First-principles data

PBEsol+DMFT at 600 K gives TiMoN₂ (#62) a magnetic-ion share of the DMFT DOS at the gap edge where that share is smaller (0 if gapless or if a wide band sets the gap) of 0.00 %. r2SCAN predicts that Y₄GaS₂ (#63) has an E_form of -1.55 eV atom⁻¹. r2SCAN gives GaN (spin polarisation off) a mean atomic volume of 11.4 Å^3/atom. Experimentally, GaN (P63mc) has a volume of 11.52 Å³/atom (diffraction). derived from AFQMC on cohesion (with the RPA's size correction) gives Li₂Cd₂O₃ (#12) a correlation energy contribution to cohesion of 1.56 eV atom⁻¹. r2SCAN gives ScHf₄TaGe₄ (100) (#83) a γ_surf of 1.62 J/m². HSE06 fit to orders, Monte Carlo predicts that double perovskite LiLa₂MoO₆ (transition: Curie) has a Curie temperature from HSE06 energy mapping of 4 K. r2SCAN gives Sc₂Cr₃Si₄ (#92) a mean atomic volume of 14.5 Å^3/atom. rev-vdW-DF2 predicts that SrSb₂ (#11) has a volumetric mass density of 5.83 g cm⁻³, an E_hull (compound itself excluded from the hull) of -18 meV per atom and a N(E_F) of 0.17 per eV per atom. r2SCAN predicts that Sr₃Rh₂O₇ (#139) has an E_form of -2.03 eV atom⁻¹. HSE06 predicts that Ga8Sb7P (F-43m) has a volumetric mass density of 5.39 g cm⁻³ and an E_hull (compound itself excluded from the hull) of 35 meV per atom. HSE06 predicts that NaCN₂H (#57) has a theoretical energy gap of 5.65 eV. r2SCAN predicts that Fe₅Pd₇ (#123) has a total magnetic moment per atom of 1.53 μB per atom. r2SCAN predicts that ThAl₄C₄ (130) (#87) has a γ_surf of 1.53 J/m². r2SCAN gives MgGa2Se4 (I-4) a volumetric mass density of 4.44 g cm⁻³, an E_hull (compound itself excluded from the hull) of -15 meV per atom and a cohesive energy per atom of 3.44 eV atom⁻¹. spin-polarised G0W0@HSE06 gives MgNi₄O₈ (#166) a height of the lowest empty d state above the conduction band bottom from one-shot GW on top of HSE06 of 0.00 eV. the RPA on the bulk modulus (on r2SCAN's orbitals) predicts that Sr3(AsO4)2 (R-3m) has a RPA bulk modulus of 91 GPa.